First-principles data

Within rev-vdW-DF2, HfS₂Br₂ [No. 12] (+1.5% biaxial strain in the (001) plane) is found to have a mean atomic volume of 26.6 A^3/atom.

Within r2SCAN+rVV10, ScTiNi [No. 62] is found to have a mean atomic volume of 16.6 A^3/atom.

Ag₂MgC₂O₆ [No. 148] was studied in MACE-MPA-0 (machine-learned potential), where its mean atomic volume equals 11.7 A^3/atom.

CoNi₃Ge₂ [No. 99] (+2.4% biaxial strain in the (001) plane) was studied in r2SCAN meta-GGA, where its mean atomic volume equals 12.2 A^3/atom.

Within SevenNet-l3i5 (machine-learned potential), TaTi₂O₆ [No. 149] is found to have a mean atomic volume of 10.9 A^3/atom.

Within r2SCAN meta-GGA, YAgAl [No. 187] is found to have a mean atomic volume of 21.6 A^3/atom.

CrRu2MoN4 [P3m1] was studied in MACE-MPA-0 (machine-learned potential), where its mean atomic volume equals 9.8 A^3/atom.

Within r2SCAN+D3(BJ), Sc₂S₃ (scandium(III) sulfide) [No. 70] (-1.2% biaxial strain in the (001) plane) is found to have a mean atomic volume of 20.5 A^3/atom.

Li₃NbO₄ (lithium orthoniobate) [No. 121] was studied in HSE06 hybrid DFT, where its mean atomic volume equals 11.4 A^3/atom. Measurements on Li3NbO4 (C2/m) find a volume of 9.48 Å³/atom (300 K, diffraction).

Within DFT (PBEsol), Ca₃MgC₄N₈ [No. 166] is found to have a mean atomic volume of 13.3 A^3/atom.

Within r2SCAN+rVV10, Ti3Si5C8 [P3m1] is found to have a mean atomic volume of 11.3 A^3/atom.

Pd₄Ag₂AlZn [No. 123] was studied in PET-MAD-S 1.6 (machine-learned potential), where its mean atomic volume equals 15.1 A^3/atom.

Cd₃Be₂Se₃Te₂ [No. 160] (at 4 GPa) was studied in DFT (PBEsol), where its mean atomic volume equals 19.9 A^3/atom.

Ge3SeTe2 [P-3m1] was studied in MACE-MPA-0 (machine-learned potential), where its mean atomic volume equals 25.5 A^3/atom.

Within DFT (PBEsol), Cu₄ZnCdAl₂Te₈ [No. 38] (+1% biaxial strain in the (001) plane) is found to have a mean atomic volume of 27.3 A^3/atom.

Within OFR2, ZrTiNi₂Si₂ [No. 160] is found to have a mean atomic volume of 15.1 A^3/atom.

Within r2SCAN meta-GGA, Ag₂GeS₃ [No. 9] (+3% biaxial strain in the (001) plane) is found to have a mean atomic volume of 22.8 A^3/atom. Experiment gives unstrained Ag2GeS3 (Cmc21) a volume of 22.06 Å³/atom (diffraction).

Mo3Pt2Cu3 [R32] was studied in HSE06 hybrid DFT, where its mean atomic volume equals 14.4 A^3/atom.

CsAgBr₂I [No. 139] was studied in GAM, where its mean atomic volume equals 39.3 A^3/atom.

Within PET-OMat-S (machine-learned potential), CaAg2SnSe4 [I-42m] is found to have a mean atomic volume of 30.2 A^3/atom.

Within SevenNet-0 (machine-learned potential), Hf₂Sn [No. 194] is found to have a mean atomic volume of 21.9 A^3/atom.

MnAu₅Al [No. 123] was studied in SevenNet-l3i5 (machine-learned potential), where its mean atomic volume equals 18.2 A^3/atom.

Within DFT (PBEsol), SrAg2Si2 [I4/mmm] (-1% biaxial strain in the (001) plane) is found to have a mean atomic volume of 19.3 A^3/atom. When unstrained SrAg2Si2 (I4/mmm) is measured, the volume is 20.11 Å³/atom (diffraction).

CVMo [No. 156] was studied in DFT (PBEsol), where its mean atomic volume equals 11.5 A^3/atom.

Within AM05, MgZr₃As [No. 221] is found to have a mean atomic volume of 24.9 A^3/atom.

Within CHGNet 0.3.0 (machine-learned potential), FeF₂ (iron(II) fluoride) [No. 139] is found to have a mean atomic volume of 11.5 A^3/atom. Measurements on FeF2 (P42/mnm) find a volume of 12.16 Å³/atom (diffraction).

Within r2SCAN meta-GGA, Y2Cr2C3 [C2/m] (+2% biaxial strain in the (001) plane) is found to have a mean atomic volume of 13.7 A^3/atom.

InTaO4 [Cmcm] was studied in HSE06 hybrid DFT, where its mean atomic volume equals 15.0 A^3/atom. Measurements on InTaO4 (P2/c) find a volume of 11.98 Å³/atom (diffraction).

Within DFT (PBEsol), CrAlF₆ [No. 225] is found to have a mean atomic volume of 12.8 A^3/atom.

SbScO₃ [No. 160] was studied in HSE06 hybrid DFT, where its mean atomic volume equals 14.9 A^3/atom.

Ti₂NbSiGe₅ [No. 5] (at 2 GPa) was studied in HSE06 hybrid DFT, where its mean atomic volume equals 15.2 A^3/atom.

Ag₄SnSb [No. 99] was studied in SevenNet-l3i5 (machine-learned potential), where its mean atomic volume equals 21.5 A^3/atom.